crystal & space group & system & method & remark & result & lab value \\
\hline
PNBr$_2$ & #36 & - & PET-MAD-S 1.6+D3(BJ) (machine-learned potential) & - & cell volume per atom 27 Å³ per atom & PNBr2 (Pnma): volume 26.63 Å³/atom (diffraction) \\
ZrHfSiGeSe$_8$ & #82 & 1 + 1 superlattice & MVS & doubtful: the gap is so narrow that the bands may be crossed or inverted & calculated band gap 0.1 eV & - \\
Hf$_2$ScP & #63 & - & MS0 & doubtful: it includes the strain energy of another functional's geometry & formation energy from the elements -0.7 eV/atom & - \\
GaAg$_2$RuSc$_4$ & #166 & - & GGA-PBEsol & - & cell volume per atom 18 Å³ per atom & - \\
3R-niobium diselenide & - & - & vdW-DF3-opt1 & - & cell volume per atom 22 Å³ per atom & volume 21.62 Å³/atom (diffraction) \\
MoAsP & #26 & 1 + 1 superlattice & HSE06 hybrid DFT & - & density of electronic states g(E) within roughly 0.4 eV on either side of the Fermi level 0.138 states/eV per atom & - \\
Pt$_2$IrMn & #123 & - & PET-OMat-S (machine-learned potential) & not the ground state & cell volume per atom 15 Å³ per atom & - \\
RhIrFe$_2$Ti$_4$ & #123 & 1 + 1 superlattice & optPBE-vdW & - & formation energy from the elements -0.6 eV/atom & - \\